Simulation summary

compound & symmetry & case & experiment & theory & remark & result \\
\hline
CdI2-type magnesium dibromide & P-3m1 & neutral missing magnesium atom, under -0.5% of biaxial strain in the (0001) plane, 27-atom cell & - & PBEsol+D3 & - & total spin magnetic moment of the cell 1.999 μB; largest atomic spin magnetic moment 0.278 μB \\
MoSSe & P63mc & sheet, 3 layers & - & PBE+D3(BJ) & doubtful & valence band maximum below the vacuum level 3.83 eV \\
tantalum tungsten germanide TaWGe4 & Cmmm & (100) slab, 9.4 Å film & - & PBEsol & - & DOS near EF (about ±0.2 eV) 0.635 states/eV per atom \\
Ag2BrI & R3m & (11-20) surface, 8.9 Å film & - & TPSS & - & valence band maximum below the vacuum level 5.91 eV \\
platinum indium antimonide Pt4InSb & C2/m & - & - & PBEsol & - & theoretical bandgap energy 0.00 eV \\
MoPO5 & P4/n & - & - & PBE & doubtful: it includes the strain energy of another functional's geometry & ΔEf -1.92 eV/atom \\
zinc aluminate spinel & Fd-3m & - & volume 9.44 Å³/atom (diffraction) & PBEsol & - & volume 9.5 Å³ per atom \\
FePt2Ni4 & R-3m & - & - & PBE & - & volume 12.8 Å³ per atom \\
cadmium metastannate & C2/m & (001) slab, 21.6 Å film & - & PBE & - & surface energy 0.83 J/m2 \\
cubic barium tin oxide & - & - & volume 13.87 Å³/atom (diffraction) & r2SCAN & - & volume 14.2 Å³ per atom \\
MoSeTe & P63mc & - & - & optB88-vdW & - & theoretical minimum direct band gap 1.300 eV \\
tantalum tungsten molybdenum sulfide TaWMoS6 & - & neutral missing sulfur atom (next to 1 Mo and 2 Ta) in a sheet, 27-atom cell & - & optB88-vdW & - & vacuum work function 5.86 eV \\